1. 2H-germanium (11-20), 6.1 Å film, hydrogen-capped: r2SCAN ionization energy 5.11 eV
2. Cd2PCl, film with its surfaces parallel to the (11-20) planes, about 9 Å thick (on the ordered crystal's own axes): r2SCAN+D3(BJ) electron affinity χ 4.27 eV
3. monoclinic Nb2VTaO10 (space group Pm, No. 6): vdW-DF2 (remark: doubtful: it relaxed to a cell whose proportions differ from the given one's by over 8%) volume 16.7 A^3/atom
4. C49 HfSi2 (space group Cmcm), (100) surface, 5.5 Å film: PBEsol mean nearest-neighbour distance 2.530 Å, height difference between the highest and lowest nuclei in the film 3.820 Å, min. internuclear distance 2.335 Å
5. rhombohedral Sn3S2Se4 (space group R3, No. 146): PBE+D3(BJ) volume 24.6 A^3/atom
6. Rh2O3(II)-type aluminum(III) oxide, neutral Al monovacancy, 40-atom cell, O-rich: SevenNet-0 (machine-learned potential) ΔEf 3.07 eV
7. trigonal Ga3PAs2 (space group P3m1, No. 156), N substituting for P, 1 in 4: PBE+D3(BJ) (remark: doubtful: it includes the strain energy of another functional's geometry) energy of substitution 1.25 eV
8. Ga4AsPSb2 (space group Pm), neutral P-on-Ga antisite (site 1 of 4), 32-atom cell: r2SCAN average outward breathing displacement of the defect's nearest neighbours 0.039 Å, maximum change in position of a host atom 0.189 Å
9. Co, (111) film, about 8 Å thick, with Ag for the outermost Co: PBE density of states within about 0.2 eV of the Fermi energy 0.432 states/eV per atom, near-EF spin polarization -31.38 %, largest on-site spin moment 1.676 Bohr magnetons
10. trigonal ordered SnSi1.5Ge0.5C2 (11-20) (space group P3m1, No. 156), 3.4 Å film: PBE ionization energy 4.70 eV
11. orthorhombic NiCoGeSi (010) (space group Pmc2_1, No. 26), 11.6 Å film: MACE-MPA-0 (machine-learned potential) surface energy σ 2.07 J m⁻²
12. rhombohedral NiMnTe2 (11-20) (space group R-3m, No. 166), 5.7 Å film: AM05 density of states within about 0.2 eV of the Fermi energy 0.538 states/eV per atom, near-EF spin polarization 14.33 %, largest on-site spin moment 4.170 Bohr magnetons
13. cubic Mg3CaF8 (space group Pm-3m, No. 221): PBEsol volume 10.9 A^3/atom
14. monoclinic ReMoTa2S4Te4 (space group Pm, No. 6): PBE+D3(BJ) mean nearest-neighbour (NN) distance of molybdenum for a coordination number of 2 2.422 Å, mean nearest-neighbour (NN) distance of tantalum for a coordination number of 2 2.440 Å
15. trigonal ordered Sn0.5Si0.5C (space group P3m1, No. 156), neutral interstitial H atom, 32-atom cell, from the pure elements: SevenNet-l3i5 (machine-learned potential) ΔEf 0.57 eV
16. orthorhombic MoTi3N2 (100) (space group Imm2, No. 44), 8.3 Å film: PBEsol (remark: doubtful: it includes the strain energy of another functional's geometry) surface energy σ 2.17 J m⁻²
17. rhombohedral ordered SrClBr0.5I0.5 (11-20) (space group R3m, No. 160), 9.6 Å film: PBE+D3 (remark: doubtful: it includes the strain energy of another functional's geometry) surface energy σ 0.28 J m⁻²
18. rhombohedral ZrSSe (space group R3m, No. 160), ultrathin sheet, 2 layers: LDA (remark: doubtful) ionization energy 6.28 eV
19. trigonal WTaS2Se2 (space group P3m1, No. 156), Br substituting for S (next to 3 W), 1 in 8: PBE+D3(BJ) energy of substitution 1.01 eV
20. trigonal ordered HfS0.5SeTe0.5 (space group P3m1, No. 156), neutral Hf monovacancy (next to 3 Se and 3 Te), 24-atom cell, from the pure elements: PBE+D3(BJ) ΔEf 4.75 eV
21. hexagonal WZrSi (space group P-62m, No. 189): PBEsol (remark: doubtful) density of states within about 0.4 eV of the Fermi energy 0.818 states/eV per atom
22. L12 FePd3 (space group Pm-3m), (111) surface, 9.0 Å film: MEAM (force field) surface energy σ 1.78 J m⁻²
23. NiPS3 (space group C2/m): PBE+D3(BJ) largest on-site spin moment 1.078 Bohr magnetons; vs lab value: ordered moment 1.05 μB (monoclinic layered honeycomb, for Ni, quoted from earlier experiment)
24. rucklidgeite (PbBi2Te4) (space group R-3m), sheet, 2 layers: HSE06 electron affinity χ 4.33 eV
25. Zr3MoC4 (space group R-3m): PBEsol density of states within about 0.4 eV of the Fermi energy 0.269 states/eV per atom
26. monoclinic MoTaSe4 (space group Cm, No. 8), ultrathin sheet, 2 layers: PBE (remark: doubtful: it includes the strain energy of another functional's geometry) cleavage energy -0.09 J m⁻²
27. rhombohedral VTiC2 (space group R-3m, No. 166), neutral C self-interstitial, 28-atom cell, from the pure elements: LDA (remark: doubtful: it includes the strain energy of another functional's geometry) ΔEf 2.54 eV
28. orthorhombic MoHfAs2 (space group Imm2, No. 44), neutral interstitial O atom, 36-atom cell: PBEsol density of states within about 0.4 eV of the Fermi energy 0.281 states/eV per atom
29. In6Se5S (space group Cm), sheet, 2 layers: revPBE+D3(BJ) (remark: doubtful) electron affinity χ 4.56 eV
30. In4AsN3 (space group P-43m): PBEsol heat of formation 0.11 eV/atom
31. orthorhombic Al4Ni3Pt (100) (space group Cmmm, No. 65), 11.6 Å film: PBEsol density of states within about 0.2 eV of the Fermi energy 0.485 states/eV per atom
32. CdHgZn3S5 (space group R3m): PBE harmonic mean of the directional hole effective masses 0.456 m_e